With rVV10, we obtain for monoclinic Sn2SbTe2Se (Pm, monoclinic) a bulk modulus B of 23 GPa.
With HSE06, we obtain for hexagonal PtKH3 (P6_3/mmc, hexagonal) a frequency of the lowest Γ-point optical mode (negative values denote imaginary frequencies) of -703.7 1/cm.
Calculations on tetragonal Rh6CrLa (P4/mmm, tetragonal) with HSE06 yield a bulk modulus B of 193 GPa.
With rigid-ion Morse (force field), we obtain for orthorhombic Li2SiO3 (Cmc2_1, orthorhombic) (uniaxial strain ε = +1.2% along [010]) an atomic volume of 10.1 A^3/atom. Experiment gives unstrained Li2SiO3 (Cmc21) a volume of 9.83 Å³/atom (298 K, diffraction).